DFT results

With HSE, we obtain for Li2Cd3(SeO3)4 (P-1) a calculated direct band gap of 5.23 eV and a calculated Eg (with SOC) of 5.03 eV. Experiment gives it a band gap of 4.88 eV (powder, UV-vis diffuse reflectance). Calculations on AgUNbO6 (P-31c) with r²SCAN yield a calculated direct band gap of 1.42 eV and a calculated Eg (with SOC) of 1.20 eV. With HSE, we obtain for Cu3Nb(PO4)4 (Pm) a calculated direct band gap of 1.03 eV. Calculations on Zn3AsI2Cl (Pm) with HSE yield a calculated direct band gap of 2.10 eV, a calculated Eg (with SOC) of 2.06 eV and a calculated minimum direct band gap with spin-orbit coupling of 2.06 eV. Calculations on Pb2WF8 (P-1) with r2SCAN+U+rVV10 yield a calculated direct band gap of 2.48 eV and a calculated Eg (with SOC) of 2.35 eV. With HSE, we obtain for SrAl2Si2O8 (P-3c1) a calculated direct band gap of 6.57 eV and a calculated Eg (with SOC) of 6.57 eV. Calculations on Li2PaSe3 (Immm) with r2SCAN+rVV10 yield a calculated direct band gap of 0.76 eV and a calculated Eg (with SOC) of 0.59 eV. Calculations on CsNaC2 (Pbcm) with HSE yield a calculated direct band gap of 4.59 eV and a calculated Eg (with SOC) of 4.55 eV. With HSE, we obtain for Sr2Pa2O5Se2 (I4/mmm) a calculated direct band gap of 3.24 eV, a calculated Eg (with SOC) of 2.78 eV and a calculated minimum direct band gap with spin-orbit coupling of 2.98 eV. Calculations on RhSbAs (P2_1/c) with HSE yield a calculated direct band gap of 0.75 eV, a calculated Eg (with SOC) of 0.60 eV and a calculated minimum direct band gap with spin-orbit coupling of 0.69 eV. Measurements on it find a band gap of 0.4 eV (ceramic, 300 to 500 K, approximate thermal gap, sintered sample, resistivity vs temperature) and a band gap of 0.4 eV (ceramic, 300 to 500 K, thermal gap, approximate, resistivity vs temperature). With HSE, we obtain for HgCd4O5 (C2/m) a calculated direct band gap of 0.62 eV, a calculated Eg (with SOC) of 0.25 eV and a calculated minimum direct band gap with spin-orbit coupling of 0.59 eV. Calculations on RbHgSbSe3 (P2_1/c) with HSE yield a calculated direct band gap of 2.21 eV, a calculated Eg (with SOC) of 1.78 eV and a calculated minimum direct band gap with spin-orbit coupling of 2.14 eV. In the lab, RbHgSbSe3 (P21/c) shows a band gap of 1.7 eV (powder, diffuse reflectance). With HSE, we obtain for Cs3SmSb2O6 (P-3m1) (remark: 4f levels left out) a calculated direct band gap of 3.93 eV, a calculated Eg (with SOC) of 3.85 eV and a calculated minimum direct band gap with spin-orbit coupling of 3.88 eV. With HSE, we obtain for Bi2Si3O9 (P63/m) a calculated direct band gap of 5.09 eV, a calculated Eg (with SOC) of 4.79 eV and a calculated minimum direct band gap with spin-orbit coupling of 4.79 eV. With HSE, we obtain for BeInAlSe4 (I-4) a calculated direct band gap of 2.61 eV, a calculated Eg (with SOC) of 2.47 eV and a calculated minimum direct band gap with spin-orbit coupling of 2.47 eV. With HSE, we obtain for KP2HS6 (C2/c) a calculated direct band gap of 3.34 eV and a calculated Eg (with SOC) of 3.24 eV.